V2Ni3Pd3 (space group Fmmm, No. 69)
functional: DFT-r2SCAN
calculated energy band gap: 0.00 eV

Sr3Sb2P (space group P-62m, No. 189)
functional: SCAN
remark: doubtful: it includes the strain energy of another functional's geometry
ΔHf: -1.12 eV atom⁻¹

CuAg3 (space group Pm-3m, No. 221)
functional: PET-OMat-S (machine-learned potential)
GH: 25.18 GPa
modulus of elasticity (Hill average): 69.44 GPa
second-order elastic constant C11: 112.2 GPa
second-order elastic constant C12: 86.99 GPa
second-order elastic constant C44: 39.85 GPa
Voigt-Reuss-Hill Poisson ratio ν_VRH: 0.379

TiRu3Al5 (space group Imm2, No. 44)
functional: WC
mean density of states in a window of roughly ±0.2 eV centred on EF: 0.437 states/eV per atom

B2Al2NP3 (space group P3m1), +0.5% uniaxial strain along [11-20]
functional: DFT-PBEsol
mean density of states in a window of roughly ±0.2 eV centred on EF: 0.134 states/eV per atom
strain energy Es: 0.214 meV atom⁻¹
applied uniaxial stress (σ > 0 for tension): 0.975 GPa

Sn4SiCGe4 (space group P1, No. 1), +1% biaxial (001) strain at constant perpendicular cell length
functional: GFN1-xTB (tight binding)
strain energy Es: 2.551 meV atom⁻¹
half-trace of the in-plane stress tensor (compression negative): 1.732 GPa

Rb2AgYF6 (space group Fm-3m, No. 225)
functional: SevenNet-0 (machine-learned potential)
ΔHf: -2.93 eV atom⁻¹

CsRbK2Cl4 (space group P2/m)
functional: WC
electron effective mass: 0.43 m_e

BaCrO4 (space group I41/a), at 5 GPa
functional: DFT (LDA)
electron effective mass: 3.32 m_e

BaBiSe3 (space group P-1, No. 2)
functional: MACE-MPA-0 (machine-learned potential)
GH: 13.70 GPa
modulus of elasticity (Hill average): 36.82 GPa
Voigt-Reuss-Hill Poisson ratio ν_VRH: 0.344
polycrystalline longitudinal sound velocity: 3.124 km s⁻¹
transverse sound velocity vt of the polycrystalline aggregate: 1.525 km s⁻¹
Debye characteristic temperature from elastic data: 159.2 K

WO2 (space group R3m, No. 160)
functional: HSE06+D3(BJ)
calculated energy band gap: 1.63 eV

FeRhNi4 (space group Amm2, No. 38)
functional: BEEF-vdW
net magnetization: 1.04 Bohr magnetons per atom

CaIrIn2 (space group Cmcm, No. 63)
functional: DFT-PBEsol
ΔHf: -0.46 eV atom⁻¹

CaAg2Ge2 (space group I4/mmm)
functional: DFT-PBEsol
volume: 19.9 Å^3/atom
measured: volume = 20.49 Å³/atom (diffraction)

Pb3LaSe4 (space group Cmmm, No. 65)
functional: DFT-r2SCAN
mean density of states in a window of roughly ±0.2 eV centred on EF: 0.370 states/eV per atom

Sr2Mg2ZnHg3Si4 (space group Cm, No. 8)
functional: DFT-HSE06
volume: 22.1 Å^3/atom

Pb5SnSe6 (space group P-3m1), +2% biaxial strain in the (11-20) plane
functional: DFT (LDA)
calculated energy band gap: 0.00 eV

Zr2TiPt4Si4 (space group Immm, No. 71)
functional: MACE-MPA-0 (machine-learned potential)
volume: 16.2 Å^3/atom

LiNbO3-type ZnSnO3 (space group R3c, No. 161), uniaxial strain ∥ [1-100]: +3.6%
functional: DFT-HSE06
electron effective mass: 0.23 m_e

Ba2YFe3O8 (space group P4/mmm, No. 123)
functional: PBEsol+DMFT
largest long-lived d-shell local moment in the paramagnetic state: 4.656 μB
largest instantaneous d-shell magnetic moment: 4.688 μB

Mn2GeBr6 (space group P-31m, No. 162), ordering with P-31m symmetry, 67% of pairs unlike
functional: DFT-HSE06
net magnetization: 1.11 Bohr magnetons per atom

CaZrNb2O8 (space group I-4m2)
functional: DFT-HSE06
calculated energy band gap: 4.81 eV

CsOsF6 (space group R-3m), -0.5% uniaxial strain along [1-100]
functional: r2SCAN+SOC
maximum local spin moment: 2.219 μB
largest magnitude of the atomic orbital moment μL: 0.105 μB

SiO2 (space group P6322), -2% uniaxial strain along [1-100]
functional: HSE06+BSE
exciton binding energy (lowest direct state): 1.340 eV
refractive index at 589 nm including excitonic effects: 1.521
measured: unstrained SiO2 (amorphous, fused silica): refractive index = 1.55 (at 200 nm); unstrained SiO2 (α-quartz, P3121): exciton binding energy = 0.6 eV (single crystal, approximate, absorption edge minus first exciton peak)

C5H3I2N (space group Fmm2, No. 42)
functional: PBEsol+D3(BJ)
calculated energy band gap: 2.61 eV

In2Al2PAs3 (space group Cmm2, No. 35), biaxially strained by +3% in the (001) plane
functional: PBEsol+D3(BJ)
calculated Eg (direct): 0.965 eV

TiTa2NiAl8 (space group Fmmm, No. 69), ordering with Fmmm symmetry, 80% of pairs unlike
functional: GAM
remark: doubtful: it includes the strain energy of another functional's geometry
ΔHf: -0.26 eV atom⁻¹

cyclohexasulfur (S)
functional: DFT (LDA)
remark: without LO-TO splitting
highest-frequency Γ mode without LO–TO splitting: 440 1/cm
measured: highest zone-centre phonon = 471 cm⁻¹ (183 K, Raman)

PbCdTe2 (space group P-4m2, No. 115)
functional: DFT-PBEsol
electron effective mass: 0.72 m_e

MgMn2Zn3S2Se4 (space group Cm, No. 8)
functional: DFT-PBEsol
ΔHf: -0.66 eV atom⁻¹

C4H5NO4S (space group P-1), +3% biaxial strain in the (001) plane
functional: B3LYP
calculated Eg (direct): 5.377 eV

CO2 (space group Cmce), at 0.5 GPa
functional: r2SCAN+D3(BJ)
remark: doubtful
volume: 13.3 Å^3/atom
measured: CO2 (Pa-3) at ambient pressure: volume = 14.82 Å³/atom (150 K, diffraction)